Q: What does hybrid DFT (HSE06) give for Ti2VGeSi5 in C2?
A: The atomic volume is 13.6 Å³ per atom.

Task: estimate the r2SCAN-L result for NiSiP in F-43m.
Answer: atomic volume 13.8 Å³ per atom

Q: What does hybrid DFT (HSE06) give for LuAl in Pm-3m?
A: The atomic volume is 21.7 Å³ per atom.

Task: estimate the DFT (r2SCAN) result for RbMg4P2As in P4/mmm.
Answer: atomic volume 25.0 Å³ per atom

Task: estimate the DFT (r2SCAN) result for TiNb2Pt in P42/mmc.
Answer: atomic volume 16.8 Å³ per atom

Task: estimate the DFT (r2SCAN) result for CuZn5 in R32.
Answer: atomic volume 13.4 Å³ per atom

When Pd3Sn (Pm-3m) is measured, the volume is 15.61 Å³/atom (diffraction).
Task: estimate the GAM result for atokite (Pd3Sn).
Answer: atomic volume 16.8 Å³ per atom

Task: estimate the PET-OMAD-S (machine-learned potential) result for MgBeGe2As4 in I-4.
Answer: atomic volume 22.1 Å³ per atom

Q: What does hybrid DFT (HSE06) give for LiTlGeF6 in P312?
A: The atomic volume is 15.9 Å³ per atom.

Experimentally, BaSi2 (P-3m1) has a volume of 25.20 Å³/atom (diffraction).
Task: estimate the OFR2 result for trigonal BaSi2 in P-3m1.
Answer: atomic volume 24.9 Å³ per atom

Q: What does mBEEF give for Mg3BeO4 in P63mc?
A: The atomic volume is 10.4 Å³ per atom.

Q: What does hybrid DFT (HSE06) give for NbMoCu6 in P4/mmm?
A: The atomic volume is 13.0 Å³ per atom.